Calculated properties

Within DFT-PBEsol, θ-Al2O3 (C2/m) (-1% biaxial strain in the (001) plane) is found to have a volume of 9.3 Å³ per atom. Experimentally, unstrained Al2O3 (C2/m) has a volume of 9.37 Å³/atom (diffraction). Within WC, cubic AuPt3 (No. 221) is found to have a ΔE_f of 0.06 eV per atom. B5NP2As2 (R3m) was studied in HSE03, where its theoretical band gap equals 0.60 eV. Al4PAs2Sb (Amm2) was studied in DFT-PBEsol (remark: doubtful: it includes the strain energy of another functional's geometry), where its ΔE_f equals -0.34 eV per atom. RbSn2P3O12 (R-3) (+1.6% uniaxial strain along [0001]) was studied in DFT-PBEsol, where its electron effective mass equals 0.52 m_0. Within DFT-r2SCAN, orthorhombic phosphorus pentaselenide (P2Se5) (No. 43) is found to have a ΔE_f of 0.06 eV per atom. Within DFT-PBEsol, trigonal MgO4Zn3 (No. 156) (-3.6% biaxial strain parallel to (0001)) (remark: doubtful: the differences between the cells may be largely numerical noise or rounding) is found to have a hole conductivity effective mass (directional harmonic mean) of 0.716 m_0. trigonal GeSiSn2 (No. 156) (under 3 GPa) was studied in RPBE, where its theoretical band gap equals 0.00 eV. Within PW91, antiperovskite CGaMn3 (No. 221) (ferromagnetic (111) planes stacked antiferromagnetically) is found to have a volume of 11.5 Å³ per atom. In the lab, CGaMn3 (Pm-3m) shows a volume of 11.83 Å³/atom (diffraction). orthorhombic CdMgO6Sn2 (No. 31) (ε_biax = +1.5% in the (001) plane, all other strains zero) was studied in DFT-PBEsol, where its electron effective mass equals 0.20 m_0. Within SevenNet-l3i5 (machine-learned potential), CaH12O6I2 (P321) (remark: without LO-TO splitting) is found to have a highest optical phonon frequency at Γ of 3507 cm^-1. SrPSe3 (P21/c) (-0.75% biaxial strain in the (001) plane) was studied in DFT-PBE, where its largest Sr–ligand distance in the first coordination shell equals 3.397 Å and its out-of-plane strain normal to (001) equals 0.748 %.